Simulation summary

GGA-PBEsol predicts that beryllium carbide [Fm-3m, cubic] (biaxially strained by +0.8% in the (001) plane) has a density of 2.454 g/cm³, a mean distance to the nearest neighbour of 1.876 Å, a shortest distance from C to its first shell of neighbours of 1.876 Å, a longest distance from C to its first shell of neighbours of 1.876 Å and a strain normal to the (001) plane of -0.050 %. Experimentally, unstrained Be2C (Fm-3m) has a density of 2.44 g/cm³ (X-ray). GGA-PBEsol gives intermetallic BeAl2Rh3 [P-3m1, trigonal] a density of 8.369 g/cm³, a mean distance to the nearest neighbour of 2.489 Å, a lattice constant a of 4.108 Å, a lattice constant c of 5.047 Å, a mean distance from Be to its 8 nearest neighbours of 2.513 Å and a mean distance from Al to its 8 nearest neighbours of 2.521 Å. GGA-PBEsol predicts that sodium lithium selenide (NaLiSe) [F-43m, cubic] has a density of 2.725 g/cm³, a mean distance to the nearest neighbour of 2.783 Å, a mean distance from Li to its 4 nearest neighbours of 2.783 Å and a mean distance from Na to its 4 nearest neighbours of 2.783 Å. GGA-PBEsol gives Sr3PbTe4 [Pm-3m] a density of 5.713 g/cm³, a mean distance to the nearest neighbour of 3.290 Å, a lattice constant a of 6.581 Å, a mean distance from Sr to its 6 nearest neighbours of 3.290 Å and a mean distance from Pb to its 6 nearest neighbours of 3.290 Å. GGA-PBEsol predicts that MoCu [P4/nmm] has a density of 9.692 g/cm³, a mean distance to the nearest neighbour of 2.552 Å, a lattice constant a of 3.156 Å, a lattice constant c of 5.488 Å and a mean distance from the Mo site to its 14 nearest neighbours of 2.806 Å. GGA-PBEsol gives ZrTi2C3 [Immm] a density of 5.660 g/cm³, a mean distance to the nearest neighbour of 2.178 Å, a lattice constant a of 3.134 Å, a lattice constant b of 4.447 Å, a lattice constant c of 9.389 Å and a mean distance from the Ti site to its 6 nearest neighbours of 2.199 Å. GGA-PBEsol gives Rh4Al3Zn [Im-3m] a density of 8.835 g/cm³, a mean distance to the nearest neighbour of 2.573 Å, a lattice constant a of 5.941 Å, a mean distance from Zn to its 8 nearest neighbours of 2.573 Å and a mean distance from Al to its 8 nearest neighbours of 2.573 Å. r²SCAN gives TiF2 [Fm-3m] a density of 4.191 g/cm³, a mean distance to the nearest neighbour of 2.227 Å, a lattice constant a of 5.144 Å and a mean distance from the F site to its 10 nearest neighbours of 2.434 Å. In the lab, TiF2 (Fm-3m) shows a = 5.155 Å (fluorite, 298 K, X-ray powder diffraction). In the lab, TiF2 (phase not stated) shows a density of 3.79 g/cm³ (powder, 298 K). GGA-PBEsol gives pyrite-type RuS2 [Pa-3] a density of 6.315 g/cm³, a mean distance to the nearest neighbour of 2.242 Å, a lattice constant a of 5.580 Å and a mean distance from the Ru site to its 6 nearest neighbours of 2.335 Å. As measured, it has a density of 6.23 g/cm³ (laurite, calculated from X-ray cell) and a = 5.6 Å (pyrite, 298 K, X-ray diffraction). GGA-PBEsol predicts that In [I4/mmm] (at 1 GPa) has a density of 7.610 g/cm³, a mean distance to the nearest neighbour of 3.258 Å and a change in volume of -2.121 %. When In (face-centred tetragonal, I4/mmm) at ambient pressure is measured, the density is 7.3 g/cm³ (293.2 K). GGA-PBEsol gives half-Heusler ScNiSb [F-43m, cubic] (+1.2% uniaxial deformation along [001]) a density of 6.764 g/cm³, a mean distance to the nearest neighbour of 2.619 Å, a shortest distance from Sb to its first shell of neighbours of 2.619 Å, a longest distance from Sb to its first shell of neighbours of 2.619 Å and a mean transverse strain of -0.267 %. GGA-PBEsol gives zinc telluride [F-43m, cubic] a density of 5.735 g/cm³, a mean distance to the nearest neighbour of 2.628 Å, a lattice constant a of 6.069 Å and a shortest distance from Zn to another atom of 2.628 Å. In experiments on it, the density is 5.636 g/cm³ (300 K) and a = 6.103 Å (cubic). GGA-PBEsol gives A15 V3Sb a density of 7.878 g/cm³, a mean distance to the nearest neighbour of 2.509 Å, a lattice constant a of 4.874 Å and a mean distance from the V site to its 14 nearest neighbours of 2.832 Å. Measurements on it find a = 4.941 Å (A15). GGA-PBEsol gives intermetallic RhPt [P4/mmm, tetragonal] a density of 17.37 g/cm³, a mean distance to the nearest neighbour of 2.719 Å, a mean distance from Pt to its 12 nearest neighbours of 2.721 Å and a mean distance from Rh to its 12 nearest neighbours of 2.721 Å. GGA-PBEsol gives Cs2GeCl6 [Fm-3m] a density of 3.446 g/cm³, a mean distance to the nearest neighbour of 2.602 Å, a lattice constant a of 10.20 Å and a mean distance from the Ge site to its 6 nearest neighbours of 2.312 Å. Experimentally, it has a density of 3.45 g/cm³ ((NH4)2PtCl6 type, single crystal) and a = 10.21 Å. GGA-PBEsol gives B2 PdCu [Pm-3m, cubic] (+2% uniaxial deformation along [110]) a density of 10.80 g/cm³, a mean distance to the nearest neighbour of 2.560 Å, a shortest distance from Cu to its first shell of neighbours of 2.560 Å, a longest distance from Cu to its first shell of neighbours of 2.582 Å and a mean transverse strain of -0.709 %. GGA-PBEsol gives magnesium zinc oxide (MgZnO2) [Cm, monoclinic] a density of 4.262 g/cm³, a mean distance to the nearest neighbour of 1.968 Å, a lattice constant a of 11.71 Å, a lattice constant b of 3.270 Å, a lattice constant c of 5.612 Å and a β of the conventional cell of 118.1 °. GGA-PBEsol gives CsK3I4 [Pm-3m] a density of 3.333 g/cm³, a mean distance to the nearest neighbour of 3.614 Å, a lattice constant a of 7.227 Å, a mean distance from K to its 6 nearest neighbours of 3.614 Å and a mean distance from Cs to its 6 nearest neighbours of 3.614 Å. GGA-PBEsol predicts that Zn3HgTe4 [P-43m] has a density of 6.385 g/cm³, a mean distance to the nearest neighbour of 2.659 Å, a lattice constant a of 6.179 Å, a mean distance from Zn to its 4 nearest neighbours of 2.641 Å and a mean distance from Hg to its 4 nearest neighbours of 2.787 Å. r²SCAN predicts that intermetallic CdAuSn [P63/mmc, hexagonal] has a density of 10.74 g/cm³, a mean distance to the nearest neighbour of 2.894 Å, a lattice constant a of 5.140 Å, a lattice constant c of 5.787 Å and a mean distance from the Cd site to its 14 nearest neighbours of 3.243 Å. r²SCAN gives ScGa2YN4 [Cmmm] a density of 5.920 g/cm³, a mean distance to the nearest neighbour of 2.230 Å, a lattice constant a of 6.403 Å, a lattice constant b of 9.020 Å, a lattice constant c of 3.199 Å and a mean distance from the Y site to its 6 nearest neighbours of 2.316 Å. GGA-PBEsol gives zircon-type yttrium arsenate [I41/amd, tetragonal] a density of 4.815 g/cm³, a mean distance to the nearest neighbour of 1.805 Å, a lattice constant a of 7.064 Å, a lattice constant c of 6.298 Å and a mean distance from As to its 4 nearest neighbours of 1.709 Å. Experiment gives it a density of 4.866 g/cm³ (chernovite, single crystal, calculated from X-ray cell) and a = 7.039, c = 6.272 Å (chernovite, single crystal). GGA-PBEsol predicts that CsK3Br4 [Pm-3m] has a density of 3.037 g/cm³, a mean distance to the nearest neighbour of 3.390 Å, a lattice constant a of 6.779 Å, a mean distance from K to its 6 nearest neighbours of 3.390 Å and a mean distance from Cs to its 6 nearest neighbours of 3.390 Å. GGA-PBEsol gives TaAl2 [P6/mmm] a density of 8.148 g/cm³, a mean distance to the nearest neighbour of 2.643 Å, a lattice constant a of 4.471 Å, a lattice constant c of 2.765 Å and a mean distance from the Al site to its 3 nearest neighbours of 2.581 Å. GGA-PBEsol predicts that Nb2CS MAX phase has a density of 7.138 g/cm³, a mean distance to the nearest neighbour of 2.291 Å, a lattice constant a of 3.266 Å, a lattice constant c of 11.58 Å and a mean distance from the Nb site to its 3 nearest neighbours of 2.190 Å. Experimentally, Nb2CS (P63/mmc) has a = 3.279, c = 11.49 Å (293 K, powder XRD). GGA-PBEsol predicts that lutetium hafnium boride (Lu2HfB6) [R-3m, rhombohedral] has a density of 10.47 g/cm³, a mean distance to the nearest neighbour of 2.064 Å, a lattice constant a of 5.514 Å, a lattice constant c of 10.72 Å, a mean distance from Lu to its 12 nearest neighbours of 2.566 Å and a mean distance from Hf to its 12 nearest neighbours of 2.560 Å. GGA-PBEsol gives intermetallic NbCo2Ga [P4/mmm, tetragonal] a density of 9.300 g/cm³, a mean distance to the nearest neighbour of 2.502 Å, a lattice constant a of 2.763 Å, a lattice constant c of 6.560 Å and a mean distance from the Ga site to its 8 nearest neighbours of 2.450 Å. GGA-PBEsol gives indium aluminum arsenide (In2AlAs3) [I-4m2, tetragonal] a density of 5.063 g/cm³, a mean distance to the nearest neighbour of 2.553 Å, a lattice constant a of 4.210 Å, a lattice constant c of 17.82 Å and a mean distance from the As site to its 4 nearest neighbours of 2.578 Å. GGA-PBEsol predicts that beryllium mercury sulfide (BeHgS2) [P-4m2, tetragonal] has a density of 5.943 g/cm³, a mean distance to the nearest neighbour of 2.237 Å, a lattice constant a of 3.690 Å, a lattice constant c of 5.617 Å and a mean distance from the Be site to its 4 nearest neighbours of 2.141 Å. GGA-PBEsol gives hafnium titanium aluminum carbide (HfTi3Al2C2) [P3m1, trigonal] a density of 5.799 g/cm³, a mean distance to the nearest neighbour of 2.311 Å, a lattice constant a of 3.096 Å, a lattice constant c of 13.80 Å and a mean distance from the Ti site to its 3 nearest neighbours of 2.105 Å. GGA-PBEsol predicts that bcc tantalum has a density of 17.02 g/cm³, a mean distance to the nearest neighbour of 2.841 Å, a lattice constant a of 3.281 Å and a mean distance from Ta to its 8 nearest neighbours of 2.841 Å. Measurements on Ta (Im-3m) find a density of 16.65 g/cm³ (bcc) and a = 3.296 Å (single crystal, native mineral grains, possibly impure). GGA-PBEsol predicts that intermetallic WTaCuAl5 [P4/mmm, tetragonal] has a density of 7.865 g/cm³, a mean distance to the nearest neighbour of 2.662 Å, a lattice constant a of 3.764 Å, a lattice constant c of 8.392 Å and a mean distance from the Ta site to its 12 nearest neighbours of 2.744 Å.